DFT results

GGA-PBEsol run on rhombohedral In2Al3As5 (space group R3m, no. 160), Ge atom occupying an Al lattice site (site 3 of 3), 16.7% Ge-doped finished: unit-cell edge length a = 4.167 Å, length of lattice vector c = 50.22 Å, average distance from the dopant site to its 4 nearest neighbors = 2.487 Å, lattice volume change on a per-atom basis = 0.928 %
GGA-PBEsol run on orthorhombic ZrSnSiGeO8 (space group Pmmm, no. 47) finished: electron effective mass = 0.34 m0
GGA-PBE run on rutile VO2 (space group P42/mnm), (100) surface, 4.5 Å film finished: near-Fermi-level density of states (DOS, window half-width ≈ 0.2 eV) = 0.379 states/eV per atom, spin polarisation of the electronic states near the Fermi level = 99.85 %, largest atomic spin magnetic moment = 1.033 μB
GGA-PBE run on rhombohedral W2MoN3 (space group R32, no. 155) finished: near-Fermi-level density of states (DOS, window half-width ≈ 0.4 eV) = 0.536 states/eV per atom
GFN1-xTB (tight binding) run on orthorhombic Si2CGe (space group Pmn21, no. 31) (remark: doubtful: it relaxed to a cell whose proportions differ from the given one's by over 8%) finished: near-Fermi-level density of states (DOS, window half-width ≈ 0.4 eV) = 0.082 states/eV per atom
GGA-PBEsol run on triclinic In6AlAs7 (space group P1, no. 1), neutral As vacancy (site 2 of 7), vs. pure elements, 28 atoms/cell finished: defect formation enthalpy ΔH_f = 2.30 eV
PBE+D3(BJ) run on monoclinic FeNbSe4 (space group Cm, no. 8), 2D sheet, 1-layer-thick film finished: computed electronic band gap = 0.00 eV
WC run on ilmenite MgSnO3 finished: computed electronic band gap = 2.69 eV; vs lab value: MgSnO3 (phase not stated): optical gap 3.38 eV (film, direct allowed, spray-deposited from 1:1 Mg:Sn solution, annealed at 500 C, Tauc plot)
LDA run on hexagonal CoAl (space group P-6m2, no. 187) finished: near-Fermi-level density of states (DOS, window half-width ≈ 0.2 eV) = 0.787 states/eV per atom, mean Fermi velocity ⟨v_F⟩ = 3.921 10⁵ m/s, spin polarisation of the electronic states near the Fermi level = 1.53 %, largest atomic spin magnetic moment = 0.433 μB
vdW-DF-cx run on Ga2TeS, 2D sheet finished: E_vac − E_VBM = 5.55 eV
SCAN run on hexagonal VNb2CN2 (space group P-6m2, no. 187), Mo atom occupying a vanadium lattice site, 1-in-4 replacement finished: near-Fermi-level density of states (DOS, window half-width ≈ 0.4 eV) = 0.315 states/eV per atom
GGA-PBE run on GaAlSb2 (space group P3m1) (remark: doubtful: it includes the strain energy of another functional's geometry) finished: ΔH_f = -0.16 eV atom⁻¹
HSE run on zircon-type GdVO4 finished: computed electronic band gap = 4.37 eV
HSE03 run on orthorhombic Ta2O5 (010) (space group Cmmm, no. 65), film 13.0 angstroms in thickness finished: EA = 4.38 eV; vs lab value: Ta2O5 (phase not stated): electron affinity 3.3 eV
GGA-PBE run on GaAl2N3 (space group P3m1), Zn substituting for Al (site 3 of 4), 1 in 16 (remark: doubtful: it includes the strain energy of another functional's geometry) finished: substitution energy E_sub = 4.44 eV
GGA-PBEsol run on trigonal Te2MoO9 (space group P-3m1, no. 164) (remark: doubtful) finished: reciprocal of the direction-averaged inverse hole effective mass = 1.252 m0
HSE06@PBE run on monoclinic CdSnO3 (space group C2/m, no. 12) finished: computed electronic band gap = 2.07 eV; vs lab value: CdSnO3 (Pnma): band gap 3.0 eV (powder)
HSE06+D3(BJ) run on Bi2Sb2Se3Te3 (space group Cm) finished: computed electronic band gap = 0.37 eV
revPBE run on VNbC2 (space group C2/m) finished: near-Fermi-level density of states (DOS, window half-width ≈ 0.4 eV) = 0.460 states/eV per atom
HSE03 run on trigonal In3As2Sb (11-20) (space group P3m1, no. 156), film 6.6 angstroms in thickness finished: E_vac − E_VBM = 5.08 eV
r²SCAN+rVV10 run on C15 ZrV2, neutral Zr on the vanadium site, 24-atom simulation cell, V-rich chemical potentials finished: defect formation enthalpy ΔH_f = 0.29 eV
r²SCAN run on Nb2WMo (space group P2/m) finished: near-Fermi-level density of states (DOS, window half-width ≈ 0.4 eV) = 0.661 states/eV per atom
GGA-PBE run on orthorhombic Hf3TiO8 (space group C222, no. 21), neutral Hf vacancy (site 2 of 2), vs. pure elements, 36 atoms/cell finished: defect formation enthalpy ΔH_f = 16.71 eV
PBE+D3(BJ) run on orthorhombic WS2 (space group Pmn21, no. 31) finished: ΔH_f = -0.76 eV atom⁻¹; vs lab value: WS2 (P63/mmc): formation enthalpy -259.4 kJ/mol, or -0.8962 eV/atom (thermochemical tables)
r²SCAN run on V2Cl3Br3, S atom occupying a Cl lattice site in a sheet, 16.7% S-doped (remark: doubtful: the cells may differ in a second way, such as a distortion that only some of them made, so their differences needn't come from the stated change) finished: areal strain based on area per atom = -4.375 %
GGA-PBEsol run on monoclinic SnSi3 (100) (space group C2/m, no. 12), H-passivated thin film, t = 6.6 Å finished: E_vac − E_VBM = 4.73 eV
LDA run on Zr2GeSi3 (space group C2/m), (001) surface, 22.3 Å film finished: near-Fermi-level density of states (DOS, window half-width ≈ 0.2 eV) = 0.228 states/eV per atom
PW91 run on beta-HgS (space group F-43m), (110) surface, 10.4 Å film (remark: doubtful: it includes the strain energy of another functional's geometry) finished: surface energy = 0.18 J/m²
GGA-PBE run on rhombohedral Al4BAs5 (space group R3m, no. 160) (remark: doubtful: the k-mesh, or the interpolation on it, may be too coarse) finished: unit-cell edge length a = 3.987 Å, length of lattice vector c = 47.83 Å
rSCAN run on orthorhombic TiVGe4 (110) (space group F222, no. 22), film 4.3 angstroms in thickness finished: work function = 4.62 eV
GGA-PBEsol run on MoS2, 2D sheet finished: E_vac − E_VBM = 5.94 eV
r²SCAN run on monoclinic ZrTiO4 (001) (space group P2/c, no. 13), film 5.1 angstroms in thickness finished: E_vac − E_VBM = 6.41 eV